Simulation summary

| Formula | Symmetry | Case | Method | Remark | Result | measured |
|---|---|---|---|---|---|---|
| PtP2SnSe6 | C2 | -1% uniaxial strain along [001] | r2SCAN+rVV10 | - | hole mass (harmonic mean over directions) 2.452 m_e | - |
| vacancy-ordered double perovskite Cs2PtCl6 | Fm-3m | -0.5% uniaxial strain along [111] | GGA-PBEsol | - | lowest optical phonon at the zone centre (negative if imaginary) 49.23 cm⁻¹; mean electronic relative permittivity 3.253; long-wavelength refractive index (mean over directions) 1.804 | Cs2PtCl6 (Fm-3m): refractive index = 1.757 (on a powder) |
| scandium gallium aluminum nitride ScGa3Al2N6 | Cm | - | GGA-PBE | - | volume 11.8 Å³ per atom | - |
| ordered Ge0.5Si0.5C | P6_3mc | - | revPBE+D3 | - | volume 11.3 Å³ per atom | - |
| ordered In1.5Al0.5O3 | Cm | - | revTPSS | doubtful: it includes the strain energy of another functional's geometry | formation energy -1.83 eV per atom | - |
| yttrium gallium telluride YGa3Te4 | I422 | - | SevenNet-0 (machine-learned potential) | without LO-TO splitting | highest zone-center phonon 185 cm⁻¹ | - |
| Cs6OCl4 | R-3c | under uniaxial strain of +1.6% in the [11-20] direction | PBE0@PBE | - | theoretical band gap 4.44 eV | - |
| ordered ReS1.25Se0.75 | P3m1 | - | PBE+D3(BJ) | - | density of states within about 0.4 eV of the Fermi level 0.756 states/eV per atom | - |
| ordered CdSe0.5Te0.5 | R-3m | - | GGA-PBE | - | volume 26.2 Å³ per atom | - |
| yttrium nickel silicide YNi2Si2 | I4/mmm | pressurized to 4 GPa | PW91 | - | volume 14.7 Å³ per atom | YNi2Si2 (I4/mmm) at ambient pressure: volume = 14.97 Å³/atom (diffraction) |
| Ru-Co-Ni-Al compound RuCoNi2Al5 | Pmm2 | pressurized to 8 GPa | GGA-PBEsol | - | longest distance from Ru to its first shell of neighbours 2.834 Å; change in volume -5.359 % | - |
| Hf-Ag compound HfAg3 | Pm-3m | - | r2SCAN+rVV10 | - | volume 18.3 Å³ per atom | - |
| KSn2AsBr2 | P-6m2 | - | SevenNet-l3i5 (machine-learned potential) | - | volume 32.6 Å³ per atom | - |
| AgSbPCl | Amm2 | pressurized to 3 GPa | LDA | - | volume 19.8 Å³ per atom | - |
| BaZrSn2O7 | Imma | - | GGA-PBE | doubtful | hole mass (harmonic mean over directions) 1.937 m_e | - |
| Pt3In2 | P63/mmc | - | GGA-PBEsol | doubtful | density of states within about 0.4 eV of the Fermi level 0.208 states/eV per atom | - |